Calculated properties

Formula & Symmetry & Case & Theory & Mean atomic volume [Å3/atom] & observed \\
\hline
gallium phosphide & I4mm, no. 107 & - & OFR2 & 17.7 & GaP (F-43m): volume = 20.24 Å³/atom (diffraction) \\
AgAl intermetallic & I4_1/amd, no. 141 & - & DFT-PBEsol & 16.2 & AgAl (R-3m): volume = 17.18 Å³/atom (diffraction) \\
magnesium orthostannate & Pbam, no. 55 & - & DFT-PBEsol & 11.2 & - \\
AlOCl & Pmmn & - & r2SCAN+rVV10 & 14.6 & volume = 16.71 Å³/atom (diffraction) \\
1T-vanadium diselenide & - & -1% uniaxial strain along [0001] & r2SCAN+D3(BJ) & 20.2 & - \\
IrPdCuGa intermetallic & F-43m, no. 216 & at 5 GPa & DFT-r2SCAN & 13.2 & - \\
germanium ditelluride & Fdd2, no. 43 & +1.5% biaxial strain in the (001) plane & PET-OMat-S+D3(BJ) (machine-learned potential) & 35.7 & - \\
Ag5Al intermetallic & P4/mmm, no. 123 & +0.75% uniaxial strain along [100] & DFT-HSE06 & 17.3 & - \\
rock-salt GaTe & Fm-3m & - & BEEF-vdW & 26.9 & GaTe (C2/m): volume = 29.94 Å³/atom (diffraction) \\
Fe4RuIrAl6 intermetallic & I4/mmm, no. 139 & - & SevenNet-l3i5 (machine-learned potential) & 12.3 & - \\
Rb2PdF2IBr & Pm & - & r2SCAN+D3(BJ) & 27.2 & - \\
Si2GeS6 & Fdd2, no. 43 & - & DFT-PBEsol & 25.8 & - \\
NaSnH & P21/m & - & HISS+SOC & 21.8 & - \\
ordered Cu2Sn0.5Ge0.5S3 & Cm, no. 8 & - & DFT-PBEsol & 18.7 & - \\
MgBi2O6 (magnesium bismuth oxide) & P-31m, no. 162 & - & DFT-r2SCAN & 12.9 & - \\
SiSe & Cmc21 & - & HSE06+D3(BJ) & 23.2 & - \\
Ta2NiPdAl2 intermetallic & C2/m, no. 12 & - & r2SCAN+rVV10 & 14.5 & - \\
ScAgTe2 (scandium silver telluride) & P-42_1m, no. 113 & - & DFT (LDA) & 24.9 & - \\
4H-gallium selenide & - & -2% uniaxial strain along [11-20] & CHGNet 0.3.0+D3(BJ) (machine-learned potential) & 23.7 & unstrained GaSe (P63mc): volume = 24.41 Å³/atom (diffraction) \\
YScInN3 (yttrium scandium indium nitride) & Imm2, no. 44 & -1.5% biaxial strain in the (001) plane & DFT-r2SCAN & 12.7 & - \\
BaSr3Ca2O6 & C2/m & - & rigid-ion Morse (force field) & 16.5 & - \\
Lu3Pd6Ag2Au intermetallic & C2/m, no. 12 & - & DFT-PBEsol & 16.8 & - \\
ordered In0.5Al0.25Ga0.25Se & I-42m, no. 121 & - & rVV10 & 26.8 & - \\
Ag3SbS2TeSe & P1, no. 1 & - & optPBE-vdW & 27.4 & - \\
ZnInGaSe2STe & P1, no. 1 & - & DFT-r2SCAN & 26.9 & - \\
Sn5GeSi3C & Cm, no. 8 & -3% biaxial strain in the (001) plane & DFT-HSE06 & 23.8 & - \\
NH4At & P-43m, no. 215 & - & DFT-r2SCAN & 14.6 & - \\
Rb2PtH4 (rubidium platinum hydride) & I4/mmm, no. 139 & - & MS2 & 20.9 & - \\
MgNb2Rh3 intermetallic & P4/mmm, no. 123 & - & mBEEF & 15.2 & - \\
Ag2CO3 & P21/m & - & HISS & 13.4 & volume = 12.57 Å³/atom (diffraction) \\
SrW2O6 (strontium tungsten oxide) & C2/m, no. 12 & - & DFT-HSE06 & 14.0 & - \\
Ba2LaSbO6 & C2/m, no. 12 & - & MACE-MPA-0 (machine-learned potential) & 16.6 & - \\